Simulation summary

hybrid DFT (HSE06) run on BaMn2Sb2 [I4/mmm] finished: computed band gap = 0.78 eV [experimental value: band gap 0.41 eV (tetragonal ThCr2Si2-type, four-probe electrical resistivity)]